First-principles data

C14 Fe₂Ti, ε_[0001] = +1.2%, uniaxial by DFT-PBE (remark: doubtful) -> a 4.749 angstrom, c-axis length 7.846 angstrom, density 6.915 g/cm3, mean nearest-neighbour distance 2.500 angstrom, shortest center-to-vertex distance in the Fe coordination polyhedron 2.342 angstrom, largest Fe–ligand distance in the first coordination shell 2.407 angstrom; vs lab value: unstrained Fe2Ti (hP12, P63/mmc): a = 4.76 Å
GaAl2N3 (Cm), Cm order with 44% unlike pairs by DFT-PBEsol -> a 11.48 angstrom, b-axis length 3.136 angstrom, c-axis length 7.419 angstrom, density 4.261 g/cm3, mean nearest-neighbour distance 1.899 angstrom, interaxial angle β in the conventional cell 104.8 deg
monoclinic CuO₇Rb₂V₂ (#9) by PBE+U -> a 7.084 angstrom, b-axis length 14.65 angstrom, c-axis length 10.06 angstrom, interaxial angle β in the conventional cell 109.9 deg
hexagonal Co₃Pt₂Re₃ (#187) by DFT-PBEsol -> a 5.383 angstrom, c-axis length 4.180 angstrom, density 17.82 g/cm3, mean nearest-neighbour distance 2.577 angstrom, shortest center-to-vertex distance in the Pt coordination polyhedron 2.615 angstrom, largest Pt–ligand distance in the first coordination shell 2.693 angstrom
W4S3Se5 (P3m1), +1% biaxial strain in the (0001) plane by r2SCAN+D3(BJ) -> a 3.280 angstrom, c-axis length 25.55 angstrom, density 8.552 g/cm3, mean nearest-neighbour distance 2.486 angstrom, shortest center-to-vertex distance in the S coordination polyhedron 2.423 angstrom, largest S–ligand distance in the first coordination shell 2.432 angstrom
orthorhombic Mo₃TaW₄ (#65), ε_[010] = +2%, uniaxial by DFT-r2SCAN -> a 3.169 angstrom, b-axis length 4.604 angstrom, c-axis length 17.80 angstrom, density 15.40 g/cm3, mean nearest-neighbour distance 2.721 angstrom, shortest center-to-vertex distance in the Mo coordination polyhedron 2.707 angstrom
MgZn2-type TiZn₂, -3% (0001) biaxial strain by DFT-PBEsol -> a 4.832 angstrom, c-axis length 8.178 angstrom, density 7.174 g/cm3, mean nearest-neighbour distance 2.540 angstrom, shortest center-to-vertex distance in the Ti coordination polyhedron 2.841 angstrom, largest Ti–ligand distance in the first coordination shell 3.017 angstrom; vs lab value: unstrained TiZn2 (MgZn2 type (C14), P63/mmc): a = 5.064, c = 8.21 Å (X-ray diffraction)
tetragonal Al₂La₃O₉Ti (#123), +2% (001) biaxial strain by DFT-PBEsol -> a 3.907 angstrom, c-axis length 11.31 angstrom, density 6.373 g/cm3, mean nearest-neighbour distance 2.063 angstrom, shortest center-to-vertex distance in the Al coordination polyhedron 1.838 angstrom, largest Al–ligand distance in the first coordination shell 1.953 angstrom
chalcopyrite MgSiP2 (I-42d), +3% biaxial strain in the (001) plane by DFT-PBE -> a 5.919 angstrom, c-axis length 9.766 angstrom, density 2.220 g/cm3, mean nearest-neighbour distance 2.351 angstrom, shortest center-to-vertex distance in the Si coordination polyhedron 2.270 angstrom, largest Si–ligand distance in the first coordination shell 2.270 angstrom; vs lab value: unstrained MgSiP2 (I-42d): a = 5.72, c = 10.11 Å; unstrained MgSiP2 (chalcopyrite, I-42d): density = 2.296 g/cm³ (X-ray)
gamma-TeO2 (P212121), +1% biaxial strain in the (100) plane by DFT-PBE -> a 4.469 angstrom, b-axis length 5.162 angstrom, c-axis length 8.908 angstrom, density 5.157 g/cm3, mean nearest-neighbour distance 1.899 angstrom, shortest center-to-vertex distance in the O coordination polyhedron 1.880 angstrom; vs lab value: TeO2 (P212121): a = 4.351, b = 4.898, c = 8.576 Å (diffraction, on the paper's own axes); unstrained TeO2 (tetragonal, P41212): density = 6.018 g/cm³ (298 K, X-ray density)
tetragonal Mg₆MnO₈Zn (#123) by PBE+U -> a 4.303 angstrom, c-axis length 8.586 angstrom
tetragonal CuIn (#123), initial space group P4/mmm by DFT-PBEsol -> a 3.026 angstrom, c-axis length 3.639 angstrom, density 8.890 g/cm3, mean nearest-neighbour distance 2.809 angstrom, minimum pair distance r_min around Cu sites 2.809 angstrom
tetragonal AsGe₂N₄Tl (#82), at a pressure of 2 GPa by DFT-PBEsol -> a 5.172 angstrom, c-axis length 8.129 angstrom, density 7.339 g/cm3, mean nearest-neighbour distance 1.997 angstrom, shortest center-to-vertex distance in the N coordination polyhedron 1.877 angstrom, largest N–ligand distance in the first coordination shell 1.885 angstrom
α-quartz O₂Si, +1% (0001) biaxial strain by DFT-PBE -> a 5.080 angstrom, c-axis length 5.506 angstrom, density 2.433 g/cm3, mean nearest-neighbour distance 1.626 angstrom, shortest center-to-vertex distance in the O coordination polyhedron 1.626 angstrom, largest O–ligand distance in the first coordination shell 1.628 angstrom; vs lab value: unstrained O2Si (low quartz (α quartz), P3121): a = 4.913, c = 5.405 Å; unstrained O2Si (low-temperature quartz, P3121): density = 2.649 g/cm³
rhombohedral CLi₂Mg₂O (#160), at a pressure of 1.5 GPa by DFT-PBEsol -> a 3.649 angstrom, c-axis length 17.31 angstrom, density 2.259 g/cm3, mean nearest-neighbour distance 2.138 angstrom, shortest center-to-vertex distance in the C coordination polyhedron 2.043 angstrom, largest C–ligand distance in the first coordination shell 2.189 angstrom
hexagonal MoNb₂S₈W (#187), ε_[112̄0] = +0.5%, uniaxial by rev-vdW-DF2 -> a 3.244 angstrom, c-axis length 24.41 angstrom, density 5.370 g/cm3, mean nearest-neighbour distance 2.442 angstrom, shortest center-to-vertex distance in the Mo coordination polyhedron 2.424 angstrom, largest Mo–ligand distance in the first coordination shell 2.429 angstrom
rhombohedral CoNi₃Si₈ (#166), -0.5% (0001) biaxial strain by DFT-PBE -> a 3.806 angstrom, c-axis length 37.61 angstrom, density 4.854 g/cm3, mean nearest-neighbour distance 2.318 angstrom, shortest center-to-vertex distance in the Si coordination polyhedron 2.287 angstrom, largest Si–ligand distance in the first coordination shell 2.686 angstrom
monoclinic N₃Nb₂Ta (#12), at a pressure of 7.5 GPa by DFT-PBE -> a 5.410 angstrom, b-axis length 9.243 angstrom, c-axis length 5.365 angstrom, density 10.70 g/cm3, mean nearest-neighbour distance 2.168 angstrom, shortest center-to-vertex distance in the N coordination polyhedron 2.148 angstrom
orthorhombic AsCaNaO₄ (#62) by DFT-PBE -> a 11.61 angstrom, b-axis length 6.727 angstrom, c-axis length 5.301 angstrom, density 3.241 g/cm3, mean nearest-neighbour distance 1.901 angstrom, shortest center-to-vertex distance in the O coordination polyhedron 1.701 angstrom; vs lab value: a = 11.486, b = 6.662, c = 5.241 Å (173 K, diffraction, on the paper's own axes)
monoclinic B₂MnO₄ (#15) by PBE+U -> a 9.733 angstrom, b-axis length 5.877 angstrom, c-axis length 4.491 angstrom, interaxial angle β in the conventional cell 107.9 deg
orthorhombic FeSe (#67) by rev-vdW-DF2 -> a 5.086 angstrom, b-axis length 5.179 angstrom, c-axis length 5.569 angstrom, density 6.104 g/cm3, mean nearest-neighbour distance 2.331 angstrom, shortest center-to-vertex distance in the Fe coordination polyhedron 2.331 angstrom; vs lab value: a = 5.309, b = 5.331, c = 5.487 Å (50 K, neutron powder diffraction, on the paper's own axes); FeSe (P4/nmm): density = 6.7 g/cm³ (300 K)
rhombohedral ordered Mg₀.₅Zn₀.₅Te (#160) by DFT-PBEsol -> a 4.406 angstrom, c-axis length 21.84 angstrom, density 4.678 g/cm3, mean nearest-neighbour distance 2.671 angstrom
Mg4Se3Te (P3m1), +0.8% uniaxial strain along [1-100] by DFT-PBEsol -> a 4.326 angstrom, c-axis length 13.84 angstrom, density 3.438 g/cm3, mean nearest-neighbour distance 2.596 angstrom, shortest center-to-vertex distance in the Mg coordination polyhedron 2.574 angstrom, largest Mg–ligand distance in the first coordination shell 2.797 angstrom
Sr2PbSnO6 (Fm-3m) by DFT-r2SCAN -> a 8.300 angstrom, density 6.937 g/cm3, mean nearest-neighbour distance 2.221 angstrom
rutile SnO2 (P42/mnm) by DFT-PBEsol -> a 4.769 angstrom, c-axis length 3.212 angstrom, density 6.851 g/cm3, mean nearest-neighbour distance 2.066 angstrom; vs lab value: a = 4.736, c = 3.185 Å (rutile), density = 6.85 g/cm³ (tetragonal, 298 K)
rhombohedral NiRu (#166) by DFT-PBEsol -> a 2.588 angstrom, c-axis length 12.45 angstrom, density 11.02 g/cm3, mean nearest-neighbour distance 2.557 angstrom
4H-CSi (#186), -3.6% (0001) biaxial strain by DFT-PBEsol -> a 2.971 angstrom, c-axis length 10.16 angstrom, density 3.429 g/cm3, mean nearest-neighbour distance 1.838 angstrom, shortest center-to-vertex distance in the Si coordination polyhedron 1.837 angstrom, largest Si–ligand distance in the first coordination shell 1.883 angstrom; vs lab value: unstrained CSi (4H, P63mc): a = 3.081, c = 10.085 Å; unstrained CSi (mixed 4H and 6H, P63mc): density = 3.21 g/cm³ (ceramic, sintered with 1.5 wt% C added, about 0.6 wt% O in powder)
rhombohedral ordered Ge₁.₅Si₁.₅N₄ (#146) by DFT-PBE -> a 9.440 angstrom, c-axis length 5.796 angstrom, density 4.613 g/cm3, mean nearest-neighbour distance 1.774 angstrom
SrHfMo2P6 (Pma2), +1% biaxial strain in the (001) plane by DFT-PBEsol -> a 5.790 angstrom, b-axis length 5.150 angstrom, c-axis length 11.75 angstrom, density 6.102 g/cm3, mean nearest-neighbour distance 2.489 angstrom, shortest center-to-vertex distance in the Sr coordination polyhedron 2.976 angstrom
trigonal CSi₃ (#156) by DFT-PBEsol -> a 3.355 angstrom, c-axis length 5.923 angstrom, density 2.769 g/cm3, mean nearest-neighbour distance 2.018 angstrom, shortest center-to-vertex distance in the Si coordination polyhedron 1.910 angstrom, largest Si–ligand distance in the first coordination shell 2.347 angstrom
tetragonal AlCoRhTi (#99) by DFT-PBE -> a 3.035 angstrom, c-axis length 5.812 angstrom, density 7.341 g/cm3, mean nearest-neighbour distance 2.561 angstrom
EuAu4Pb6 (I-42m) by PBE+U -> a 7.908 angstrom, c-axis length 10.48 angstrom